DFT results

[DFT (PBE)] AgCu2Al (space group Cmmm) (remark: without LO-TO splitting): highest zone-center phonon = 258 cm⁻¹
[MACE-MPA-0 (machine-learned potential)] CdMnO2 (space group R-3m, No. 166), +2.25% (0001) biaxial strain, out-of-plane dimension fixed (remark: not the ground state): energy relative to the unstrained cell = 13.32 meV/atom, mean in-plane stress, positive in tension = 7.036 GPa
[HSEsol] hexagonal boron nitride, -1.6% [1-100] uniaxial strain (remark: doubtful: the cell may not be fully relaxed): calculated smallest direct gap = 4.853 eV; vs expt.: BN (hexagonal (h-BN), P63/mmc): smallest direct gap 6.4 eV (film, 300 K, photocurrent spectroscopy)
[DFT (LDA)] HgCePd (space group P-62m, No. 189): calculated band gap = 0.0 eV